DFT-PBEsol gives GaAlAs2 (Imm2) an average DOS within approximately ±0.2 eV of the Fermi level of 0.383 states/eV per atom. EAM (force field) gives the (101) surface of Ti3MoCo2 (P4/mmm) (5.7 Å film) an E_surf of 1.91 J/m^2. Measurements on CuInS2 (I-42d) find a formation enthalpy of -222 kJ/mol, or -0.574 eV per atom (give or take 0.034, from 902 to 1,110 K, by Knudsen-cell mass spectrometry). DFT-r2SCAN predicts that chalcopyrite CuInS2 (I-42d) has a heat of formation of -0.66 eV/atom. DFT-HSE06 gives a neutral oxygen monovacancy (site 4 of 4) in AgSO4 (P-1, no. 2) (supercell size: 36 atoms) an average DOS within approximately ±0.4 eV of the Fermi level of 0.212 states/eV per atom. PET-OMAD-S (machine-learned potential) predicts that InSbTe4 (C2/m, no. 12) has a compression modulus of 50 GPa. r2SCAN0 predicts that boron at the carbon position in KCN6O2 (P-1, no. 2) (site fraction 1/4) (remark: doubtful) has a calculated largest spacing between adjacent energy levels near the Fermi level of 2.622 eV. DFT-HSE06 gives Ni4PtFeMn4 (P4mm, no. 99) a calculated band gap of 0.00 eV. PET-OMAD-S (machine-learned potential) gives In4ZnBa (Cmcm, no. 63) a compression modulus of 41 GPa. DFT-r2SCAN gives Cd2Si2P3As (C2, no. 5) a cell volume per atom of 21.9 Å³/atom. PET-OMAD-S (machine-learned potential) predicts that TaNb2Si2 (P4/mbm) has a cell volume per atom of 15.5 Å³/atom. DFT (LDA) predicts that Al3InN2As2 (P3m1, no. 156) has an average DOS within approximately ±0.2 eV of the Fermi level of 0.083 states/eV per atom. PBEsol+DMFT gives vanadium at the chromium position in Ni2RhCr (P4/mmm, no. 123) (site fraction 1/8) a maximum dynamically screened moment of a d shell in the paramagnetic state of 2.117 μ_B and a largest instantaneous d-shell moment m_inst of 2.848 μ_B. rVV10 gives a sheet of Ga2SeS (Pmn21) (2 layers) a calculated band gap of 1.36 eV. DFT-r2SCAN gives iron at the vanadium position (next to 4 Mo, 4 Pd and 6 V) in PdMo2V3 (P4/mmm, no. 123) (site fraction 1/12) (remark: doubtful) a spin polarization P close to the Fermi level of 8.65 % and a net spin magnetization integrated over the cell of 6.048 μ_B. r2SCAN+SOC predicts that a neutral palladium monovacancy (site 2 of 2) in ZnPd4Sc5 (P4/mmm, no. 123) (supercell size: 40 atoms) has an average DOS within approximately ±0.4 eV of the Fermi level of 0.702 states/eV per atom. DFT-r2SCAN predicts that Ta2CuO6 (Imm2, no. 44) has a magnetic moment of 0.11 μ_B/atom.